Calculated properties

crystal & symmetry & case & theory & mean atomic volume [Å³ per atom] & experiment \\
\hline
CaPt5 & P6/mmm & - & PET-OMat-S (machine-learned potential) & 19 & - \\
Ba2TiPbO6 & Amm2 & - & SevenNet-0 (machine-learned potential) & 15 & - \\
VN (vanadium(III) nitride) & F-43m & - & r²SCAN & 11 & VN (Fm-3m): volume = 8.82 Å³/atom (293 K, diffraction) \\
InTe (indium(II) telluride) & I4/mcm & biaxial ε∥ = +3%, (001) plane & r²SCAN & 35 & unstrained InTe (Fm-3m): volume = 29.22 Å³/atom (diffraction) \\
CdI2-type magnesium diiodide & - & - & CHGNet 0.3.0+D3(BJ) (machine-learned potential) & 33 & volume = 34.18 Å³/atom (150 K, diffraction) \\
AuAgTe4 & P2/c & -4.5% biaxial strain in the (100) plane & PET-MAD-S 1.6 (machine-learned potential) & 28 & unstrained AuAgTe4 (P2/c): volume = 27.81 Å³/atom (diffraction) \\
NbMo3C2N2 & Pm & -0.8% biaxial strain in the (010) plane & LDA & 10 & - \\
Si8C3Ge5 & Pm & under 4 GPa & PBEsol & 16 & - \\
Ta2Si3C5 & R3m & - & MACE-MPA-0 (machine-learned potential) & 12 & - \\
Sr2ZrSnO6 & I4/m & - & MACE-MPA-0 (machine-learned potential) & 14 & - \\
InBSb2 & R3m & - & PBE & 27 & - \\
ordered InGa0.5Al0.5O3 & P-6m2 & biaxial ε∥ = -0.5%, (0001) plane & MACE-MPA-0 (machine-learned potential) & 12 & - \\
TaW & R-3m & - & PBE & 18 & - \\
HfZrSnS6 & P3m1 & biaxial ε∥ = +2%, (0001) plane & PBE+D3(BJ) & 23 & - \\
tetragonal zirconium(IV) oxide & - & - & vdW-DF-cx & 11 & volume = 11.16 Å³/atom (diffraction) \\
PbGe7 & P3m1 & - & PET-OMAD-S (machine-learned potential) & 25 & - \\
rutile tungsten(IV) oxide & P42/mnm & - & RPBE & 11 & WO2 (P21/c): volume = 11.09 Å³/atom (diffraction) \\
NiAu2InSn & P3m1 & - & PBE & 21 & - \\
Mg3PAs & Cmme & biaxial ε∥ = -3%, (100) plane & PBEsol & 22 & - \\
ordered Ga0.5Al0.5As & P3m1 & - & PBEsol & 23 & - \\
SnGe2Si7 & R3m & - & PBE & 22 & - \\
BaSrZrTiO6 & Pmm2 & +4.5% biaxial strain in the (001) plane & MACE-MPA-0 (machine-learned potential) & 15 & - \\
HfZr2S6 & P-3m1 & biaxial ε∥ = -4.5%, (0001) plane & revTPSS & 20 & - \\
ordered Co2Si0.25Ge0.75 & P-6m2 & - & SevenNet-0 (machine-learned potential) & 11 & - \\
Sr2MnFeO6 & P4/mmm & biaxial ε∥ = +1.6%, (100) plane & PW91 & 12 & - \\
ordered SrHf0.5Ti0.5O3 & Fm-3m & biaxial ε∥ = +2.4%, (001) plane & PBEsol & 13 & - \\
ordered W0.75Mo0.25Se2 & Pmm2 & - & rev-vdW-DF2 & 21 & - \\
ScSe (scandium monoselenide) & P63mc & - & PBE+D3(BJ) & 26 & ScSe (Fm-3m): volume = 20.09 Å³/atom (diffraction) \\
TaGe2 & I4/mmm & +3% uniaxial strain along [100] & rev-vdW-DF2 & 17 & unstrained TaGe2 (P6222): volume = 15.79 Å³/atom (diffraction) \\
Li16Ta2N8O & R-3 & - & MACE-MPA-0 (machine-learned potential) & 10 & - \\
ordered Cd0.5Zn0.5WO4 & P2 & under uniaxial strain of -1.2% in the [100] direction & PBEsol & 12 & - \\
ZrNbGe2S8 & Immm & - & MACE-MPA-0 (machine-learned potential) & 21 & - \\